With LAK, we obtain for orthorhombic SiTi [#65] ((001)-plane biaxial strain: +3%) a D(E) averaged from about 0.2 eV below to about 0.2 eV above EF of 0.558 states/eV per atom and a mean in-plane stress (negative in compression) of 5.997 GPa.
Calculations on AgGa [Pm-3m] with r2SCAN yield a calculated band gap of 0.0 eV.
In the lab, FeLiO4P (Pnma) shows a volume of 10.39 Å³/atom (293 K, diffraction). Calculations on tetragonal FeLiO₄P [#82] (ferromagnetic) with PBEsol+U (remark: doubtful: the cell isn't fully relaxed) yield a mean atomic volume of 12 A^3/atom.
Calculations on cubic O₂Si [#227] with LDA yield a minimum optical phonon frequency ω_min at the Γ point (imaginary modes negative) of -82.69 cm-1.